Calculated properties

Na2LiIrBr6 (space group P-3m1)
functional: rev-vdW-DF2
volume: 29 A^3/atom

TaMo6 (space group R-3m)
functional: DFT (PBEsol)
intrinsic resistivity at 300 K: 6 μΩ·cm

TaNiAl2 (space group P4/mmm)
functional: HISS
lowest zone-center optical phonon frequency (negative if imaginary): 133.0 cm⁻¹

Sr2AlNbO6 (space group Fm-3m), +0.5% biaxial strain in the (110) plane
functional: DFT (PBEsol)
E(ε) − E(0): 0.672 meV per atom
average in-plane stress (σxx + σyy)/2 (tensile > 0): 1.825 GPa

LuCu4In (space group F-43m)
functional: DFT (PBEsol)
enthalpy of formation: -0.3 eV atom⁻¹

ordered Mg0.2Cd0.8Se (space group I-4)
functional: DFT (PBEsol)
conduction-band effective mass: 0.09 m₀

NH4CdCl3-type RbPbI3
functional: r2SCAN meta-GGA
average electronic part of the relative permittivity: 4.398
n∞ (orientational average): 2.097
experiment: RbPbI3 (Pnma): electronic permittivity = 4.82 (film, refractive index from interference)

CsCl-type MnRh, under biaxial strain of +2.4% in the (110) plane
functional: HSE06 hybrid DFT
remark: without LO-TO splitting
highest-frequency Γ mode without LO–TO splitting: 219 cm⁻¹